Calculated properties

formula  symmetry  system  method  remark  result  experiment
Ni2GeSi  Pmn21  -  SevenNet-0 (machine-learned potential)  -  K_0 149 GPa  -
Sn2Ge3Si3  Pm  +2.4% biaxial strain in the (001) plane, other dimensions held  GFN1-xTB (tight binding)  -  energy relative to the unstrained structure 12.54 meV per atom; mean in-plane stress (negative in compression) 3.059 GPa  -
ScFeCl₆  -  2D slab, -1% biaxial strain in its plane  hybrid DFT (HSE06)  -  EA 5.60 eV  -
Sn₂W₂S₇Se  P3m1, No. 156  -  PBE+D3(BJ)  -  volumetric mass density 6.339 g/cm³; mean nearest-neighbour (NN) spacing 2.511 Å; lattice parameter along the a axis 3.376 Å; lattice constant c 24.11 Å; ⟨d⟩ from the W site to its 6 NNs 2.484 Å  -
TaN  P-62m  +1.5% biaxial strain in the (10-10) plane  PET-OMat-S (machine-learned potential)  -  cell volume per atom 11.8 Å³ per atom  unstrained TaN (P-62m): volume = 11.34 Å³/atom (diffraction)
MoAl₅  P6₃22, No. 182  -  PET-OMat-S (machine-learned potential)  -  E_form -0.24 eV per atom  -
Ga4P3As  Amm2  at 1.5 GPa  DFT (PBE)  -  cell volume per atom 21.1 Å³ per atom  -
CsRbPtI₆  F4̄3m, No. 216  -1.6% biaxial strain in the (111) plane  DFT (LDA)  -  calculated smallest valence-to-conduction band gap at the same k-point 0.325 eV  -
SnSi₂  P3m1, No. 156  -  DFT (LDA)  -  cell volume per atom 24.1 Å³ per atom  -
BaCuP  P6₃/mmc, No. 194  +1% uniaxial strain along [0001]  DFT (PBE)  -  electronic density of states near the Fermi level (within about 0.2 eV) 0.225 states/eV per atom  -
BrF₃ (bromine trifluoride)  Cmc2₁, No. 36  +3% uniaxial strain along [001]  HSE06@PBE  -  calculated smallest valence-to-conduction band gap at the same k-point 4.244 eV  -
Ru₄SbP  P4mm, No. 99  -  PET-OMat-S (machine-learned potential)  without LO-TO splitting  highest phonon wavenumber at q = 0 (without LO–TO splitting) 411 cm⁻¹  -
natrite (sodium carbonate)  -  -  mBJ  doubtful  reciprocal of the direction-averaged inverse hole effective mass 4.342 m₀  -
In₃GaSe₃S  P3m1, No. 156  at 2 GPa  PET-OMat-S+D3(BJ) (machine-learned potential)  -  cell volume per atom 25.7 Å³ per atom  -
Fe₂RuNi  P4/mmm, No. 123  -  PET-OMat-S (machine-learned potential)  not the ground state; without LO-TO splitting  highest phonon wavenumber at q = 0 (without LO–TO splitting) 246 cm⁻¹  -
cubic perovskite calcium stannate  Pm3̄m, No. 221  -  DFT (LDA)  -  lattice parameter along the a axis 3.983 Å; volumetric mass density 5.435 g/cm³; mean nearest-neighbour (NN) spacing 2.156 Å; shortest interatomic distance involving Sn 1.991 Å  a = 3.8 Å (diffraction); CaSnO3 (perovskite type, Pnma): density = 5.572 g/cm³ (X-ray cell volume)
Ti₂Pt₃Se₁₀  P3̄m1, No. 164  -1% biaxial strain in the (11-20) plane  PBE+D3(BJ)  -  perpendicular strain ε_⊥ along the (112̄0) normal 0.534 %  -
Ti₄NbN₅  I4/m, No. 87  -  GFN1-xTB (tight binding)  -  cell volume per atom 8.6 Å³ per atom  -
hexagonal nickel selenide  P6₃/mmc, No. 194  at 2.5 GPa  DFT (r2SCAN)  -  electronic density of states near the Fermi level (within about 0.2 eV) 0.624 states/eV per atom; average band velocity magnitude at E_F 4.140 10⁵ m/s  -
Sc₂AlGaO₆  Cm, No. 8  +1.2% biaxial strain in the (010) plane  rSCAN  -  calculated VBM–CBM gap 3.22 eV  -
AlGaO₃  R32, No. 155  -  DFT (LDA)  -  cell volume per atom 8.9 Å³ per atom  -
VO  I4/mmm  +5.4% shear strain between [110] and [001]  LAK  -  net magnetization 0.00 μB/atom  -
MoSSe  P6̄m2, No. 187  +1% uniaxial strain along [0001], other dimensions held  PBE+D3(BJ)  without LO-TO splitting  highest phonon wavenumber at q = 0 (without LO–TO splitting) 455 cm⁻¹  MoSSe (P3m1): highest zone-centre phonon = 442 cm⁻¹ (film, 1 layer, 10 K, Raman)
Pd₄GeSi  Pmmn, No. 59  -  DFT (r2SCAN)  -  cell volume per atom 14.6 Å³ per atom  -